Crystal  Symmetry  System  measured  Functional  Remark  Result
orthorhombic CdMgZn2Te4  Pmm2  uniaxial [010] strain of +4.5%  -  MACE-MPA-0 (machine-learned potential)  -  strain energy 7.968 meV per atom; uniaxial stress σ (positive in tension) 1.686 GPa
dyscrasite (Ag3Sb)  Pmm2  uniaxial [001] strain of +2%  -  r2SCAN meta-GGA  -  longest center-to-vertex distance in the Ag coordination polyhedron 3.243 angstrom; mean transverse strain ε_trans -0.825 %
Cd7ZnSe8  P3m1  +1.2% shear strain between [11-20] and [0001]  -  PET-OMat-S (machine-learned potential)  -  strain energy 0.182 meV per atom; shear stress 0.171 GPa
cubic LuDyFe4  F-43m  -  -  DFT (PBEsol)  -  ΔH_f -0.12 eV atom⁻¹
B1 LiCl  -  -  band gap = 9.4 eV  HSE06 hybrid DFT  -  theoretical band-gap energy 8.00 eV
orthorhombic Fe2PtBC  Cmcm  -  -  DFT (PBE)  -  max. atomic spin moment m_s 1.490 μ_B
GaAs  -  -  band gap = 1.42 eV (cubic, direct)  GW (G₀W₀@PBEsol)  -  theoretical band-gap energy 1.29 eV
tetragonal LaMn2Ge2  I4/mmm  -4.5% isotropic strain within the (001) plane  -  DFT (PBE)  -  theoretical band-gap energy 0.00 eV
orthorhombic Ag3Zn3CdSn  Pmm2  -  -  DFT-LDA  doubtful: it includes the strain energy of another functional's geometry  ΔH_f 0.05 eV atom⁻¹
Be2Zn3S3Se2  R3m  -2.25% biaxial strain in the (0001) plane  -  PET-OMAD-S (machine-learned potential)  -  average volume per atom 17.8 A^3/atom
Sc2Sb2Te3  R-3m  -  -  PBE+D3(BJ)  -  ΔH_f -0.20 eV atom⁻¹
monoclinic Ni3Ag2CuSn2  Pm  -  -  RPBE  doubtful: it includes the strain energy of another functional's geometry  ΔH_f 0.10 eV atom⁻¹
monoclinic PdAg  Pm  -  -  EAM (force field)  -  average volume per atom 15.7 A^3/atom
monoclinic CdZnV2S7  C2  -  -  HSEsol  -  theoretical E_g^dir 1.323 eV
Zn4Se2STe  Pm  +1.5% biaxial strain in the (010) plane, other dimensions held  -  DFT (PBE)  -  average electron effective mass 0.11 m_0
orthorhombic ZrTaSiPb  Pmmm  under 12 GPa pressure  -  DFT (PBE)  -  density of states within about 0.2 eV of the Fermi energy 0.501 states/eV per atom
trigonal Mg2PI  P3m1  -  -  rSCAN  -  average electron effective mass 0.23 m_0
monoclinic HfNb2MoN4  Cm  uniaxial [001] strain of +1.5%  -  DFT (PBE)  -  average volume per atom 10.9 A^3/atom
tetragonal LaFePtSn2  I-4m2  -  -  RPBE  -  average volume per atom 23.8 A^3/atom
trigonal TiW2NbS8  P3m1  +2% isotropic strain within the (0001) plane  -  PBE+D3(BJ)  -  theoretical band-gap energy 0.00 eV
monoclinic CdZnO2  Cm  (001) in-plane biaxial strain of -4.5%, no out-of-plane cell relaxation  -  r2SCAN meta-GGA  -  mean distance to the closest neighbouring atom 1.972 angstrom; minimum first-shell distance around O 1.908 angstrom; longest center-to-vertex distance in the O coordination polyhedron 2.181 angstrom
rhombohedral TiSSe  R3m  keeping the MoSSe lattice  -  optB88-vdW  -  density of states within about 0.2 eV of the Fermi energy 0.347 states/eV per atom; average Fermi velocity 1.927 10⁵ m/s
tetragonal NaEuGa6  P4/mmm  -  -  DFT (PBE)  -  average volume per atom 20.2 A^3/atom
RbSnBr3  Pm-3m  at 2 GPa  -  PW91  -  G_VRH 9.76 GPa; Young's modulus E in the Hill approximation 26.27 GPa; elastic stiffness c11 64.84 GPa; elastic stiffness c12 10.09 GPa; elastic stiffness c44 4.05 GPa; Voigt-Reuss-Hill Poisson ratio ν_VRH 0.345